| crystal | symmetry | case | theory | result | observed |
|---|---|---|---|---|---|
| O3PbZr | P4mm | under biaxial strain of +3.6% in the (100) plane | PBEsol | lattice constant c 4.404 Å; density 7.663 g/cm³; mean distance to the nearest neighbour 2.120 Å; shortest distance from Zr to its first shell of neighbours 1.941 Å; longest distance from Zr to its first shell of neighbours 2.463 Å; strain normal to the (100) plane -2.390 % | unstrained O3PbZr (Pbam): density 8.3 g/cm³ |
| Ce2TeS | P4/mmm | -1% biaxial strain in the (100) plane | PBEsol | lattice constant c 5.906 Å; density 6.986 g/cm³; mean distance to the nearest neighbour 2.953 Å; shortest distance from S to its first shell of neighbours 2.953 Å; longest distance from S to its first shell of neighbours 2.975 Å; strain normal to the (100) plane 0.781 % | - |
| GaO6Sc3 | R3 | under biaxial strain of -1.5% in the (11-20) plane | r2SCAN | lattice constant c 13.86 Å; density 4.517 g/cm³; mean distance to the nearest neighbour 2.004 Å; shortest distance from Sc to its first shell of neighbours 2.028 Å; longest distance from Sc to its first shell of neighbours 2.209 Å; strain normal to the (11-20) plane 1.289 % | - |
| AgInTi2 | P4mm | uniaxial strain ∥ [100]: +2% | LDA | lattice constant c 6.390 Å; density 7.794 g/cm³; mean distance to the nearest neighbour 2.770 Å; shortest distance from Ti to its first shell of neighbours 2.715 Å; longest distance from Ti to its first shell of neighbours 3.360 Å; mean transverse strain -1.180 % | - |
| rhombohedral Sb | - | under biaxial strain of -1.5% in the (10-10) plane | PBEsol | lattice constant c 10.88 Å; density 6.887 g/cm³; mean distance to the nearest neighbour 2.915 Å; shortest distance from Sb to its first shell of neighbours 2.915 Å; longest distance from Sb to its first shell of neighbours 3.267 Å; strain normal to the (10-10) plane 1.346 % | unstrained Sb (R-3m): a = 4.337, c = 11.105 Å (diffraction), density 6.7 g/cm³ (cast) |
| InAlO3 | R3c | -0.5% biaxial strain in the (10-10) plane | PBE | lattice constant c 13.45 Å; density 6.017 g/cm³; mean distance to the nearest neighbour 1.946 Å; shortest distance from O to its first shell of neighbours 1.899 Å; longest distance from O to its first shell of neighbours 2.309 Å; strain normal to the (10-10) plane 0.332 % | - |
| O8SiSn3 | R-3 | under biaxial strain of +1.5% in the (10-10) plane | PBE | lattice constant c 9.050 Å; density 6.660 g/cm³; mean distance to the nearest neighbour 1.926 Å; shortest distance from Si to its first shell of neighbours 1.839 Å; longest distance from Si to its first shell of neighbours 1.877 Å; strain normal to the (10-10) plane -1.046 % | - |
| Li4NbO4 | I4/m | uniaxial strain ∥ [100]: +1% | PBE | lattice constant c 3.288 Å; density 3.126 g/cm³; mean distance to the nearest neighbour 1.947 Å; shortest distance from O to its first shell of neighbours 1.943 Å; longest distance from O to its first shell of neighbours 2.081 Å; mean transverse strain -0.322 % | - |